hybrid DFT (HSE06) gives Br3Cl3Sc2 (Pm, No. 6) a calculated smallest direct gap of 3.755 eV.

MEAM (force field) predicts that MnCoNi2 intermetallic (Pmmm, No. 47) (ε_[001] = +1%, uniaxial) has a volume of 11.4 Å³ per atom.

DFT (PBEsol) predicts that NbMnCoIn intermetallic (F-43m, No. 216) (remark: without LO-TO splitting) has a highest zone-center phonon frequency of 249 cm⁻¹.

Tersoff (force field) gives Ge9Si (R3m) (-3.6% biaxial strain in the (0001) plane) a volume of 21.1 Å³ per atom.

AM05 predicts that cobalt nickel oxide (CoNiO2) (P2/m, No. 10) (under biaxial strain of +2.4% in the (100) plane, other dimensions fixed) has a net magnetic moment of 0.00 μB per atom.

vdW-DF-cx predicts that ZrMn4Al8 intermetallic (I4/mmm, No. 139) has a calculated band gap of 0.00 eV.

DFT (PBE) gives Br2ClPSc2 (Pmmm, No. 47) (under biaxial strain of +2% in the (010) plane, other dimensions fixed) a mean distance to the nearest neighbour of 2.655 Å, a shortest distance from Cl to its first shell of neighbours of 2.642 Å and a longest distance from Cl to its first shell of neighbours of 2.642 Å.

r2SCAN+D3(BJ) predicts that arsenic (As) (P4/mmm, No. 123) has a density of states within about 0.4 eV of the Fermi level of 0.341 states/eV per atom and an energy relative to the Pm-3m structure of -1.96 meV/atom.

PET-OMat-S (machine-learned potential) predicts that hafnium niobium silicide (HfNbSi2) (R-3m, No. 166) has a bulk modulus of 130 GPa.

In experiments on unstrained ZrSiO4 (zircon, I41/amd), a = 6.61, c = 6 Å and the density is 4.6 g/cm³ (298 K). DFT (PBE) predicts that zircon-type ZrSiO4 ((100) in-plane biaxial strain of +3%) has a lattice constant c of 6.206 Å, a density of 4.339 g/cm³, a mean distance to the nearest neighbour of 1.736 Å, a shortest distance from Si to its first shell of neighbours of 1.656 Å, a longest distance from Si to its first shell of neighbours of 1.662 Å and a strain normal to the (100) plane of -1.584 %.

DFT (PBE) predicts that InGa3As2Sb2 (P3m1) (+2.4% biaxial strain in the (0001) plane) has a calculated band gap of 0.00 eV.

Experimentally, unstrained NaNbO3 (Pbcm) has a volume of 11.92 Å³/atom (diffraction). PET-MAD-S 1.6 (machine-learned potential) gives T1-phase sodium metaniobate ((001) in-plane biaxial strain of -4.5%) a volume of 11.0 Å³ per atom.

r2SCAN+D3(BJ) gives AlB3N4 (P-6m2) a mean electron effective mass of 0.75 electron masses.

DFT (PBE) predicts that yttrium niobium silicide (YNbSi2) (Pmc21, No. 26) has a volume of 18.1 Å³ per atom.

DFT (PBE) gives hafnium zirconate (HfZrO4) (P-4m2, No. 115) a lowest optical phonon at the zone centre (negative if imaginary) of 62.54 cm⁻¹.

DFT (PBE) predicts that spinel CdCr2S4 (Fd-3m) has a formation energy of -0.73 eV per atom.